Calculated properties

Compound & Symmetry & Method & Result & expt. \\
\hline
Cr3KF9 & Amm2 & r2SCAN+U & saturation magnetisation μ_0M_s 0.62 T; spin polarization of the density of states at the Fermi level 100 % & - \\
UOAt & P4/nmm & r2SCAN+rVV10 & saturation magnetisation μ_0M_s 0.44 T & - \\
TlBaPuCl6 & Cc & r2SCAN+U & saturation magnetisation μ_0M_s 0.22 T & - \\
Ir9Ru2Ni & P4/mmm & r²SCAN & saturation magnetisation μ_0M_s 0.044 T; spin polarization of the density of states at the Fermi level 10 % & - \\
AlMgLa2O6 & R-3 & r²SCAN & saturation magnetisation μ_0M_s 0.10 T; spin polarization of the density of states at the Fermi level -98 % & - \\
CaMg2NpO6 & R3 & r²SCAN & saturation magnetisation μ_0M_s 0.094 T & - \\
AuMnNa2Br6 & P1 & r2SCAN+U+rVV10 & saturation magnetisation μ_0M_s 0.17 T & - \\
W2EuLiO8 & P2/c & r²SCAN & saturation magnetisation μ_0M_s 0.47 T & - \\
AlCo2Sc2 & Cmmm & r²SCAN & saturation magnetisation μ_0M_s 0.24 T; spin polarization of the density of states at the Fermi level -9 % & - \\
AuCrSc2C & P4/mmm & r²SCAN & saturation magnetisation μ_0M_s 0.35 T; spin polarization of the density of states at the Fermi level 30 % & - \\
InLa3Ge & Fmmm & r²SCAN & saturation magnetisation μ_0M_s 0.041 T; spin polarization of the density of states at the Fermi level 33 % & - \\
Bi2RhCa8 & C2/m & r²SCAN & saturation magnetisation μ_0M_s 0.050 T; spin polarization of the density of states at the Fermi level 58 % & - \\
Zn2NbTi5 & I4/mmm & r²SCAN & saturation magnetisation μ_0M_s 0.26 T; spin polarization of the density of states at the Fermi level -1 % & - \\
In4Ni15Si & P4/mmm & r²SCAN & saturation magnetisation μ_0M_s 0.18 T; spin polarization of the density of states at the Fermi level -67 % & - \\
NiLi5F8 & Cmmm & r2SCAN+U & saturation magnetisation μ_0M_s 0.087 T & - \\
VO12S3 & P-1 & r2SCAN+rVV10 & saturation magnetisation μ_0M_s 0.058 T & - \\
Na3LiNiSeO6 & C2 & r2SCAN+U & saturation magnetisation μ_0M_s 0.19 T & - \\
Ba6Pd2As & C2/m & r2SCAN+rVV10 & saturation magnetisation μ_0M_s 0.016 T; spin polarization of the density of states at the Fermi level 20 % & - \\
CrNiAs & P-62m & r²SCAN & saturation magnetisation μ_0M_s 0.91 T; spin polarization of the density of states at the Fermi level -17 % & net moment 0.37 μB/atom (at 4.2 K, from magnetisation, by an Arrott plot, on a polycrystal) \\
cryolite-type CuNa3F6 & P21/c & r²SCAN & saturation magnetisation μ_0M_s 0.20 T & - \\
Pt8Ni4Y & I4/mmm & r²SCAN & saturation magnetisation μ_0M_s 0.34 T; spin polarization of the density of states at the Fermi level -68 % & - \\
GdH3S3O12 & P63 & r²SCAN & saturation magnetisation μ_0M_s 0.38 T & - \\
Cd3Na5F12 & P-62m & r²SCAN & saturation magnetisation μ_0M_s 0.043 T; spin polarization of the density of states at the Fermi level -100 % & - \\
NpMnSrO5 & P-1 & r2SCAN+U & saturation magnetisation μ_0M_s 0.58 T & - \\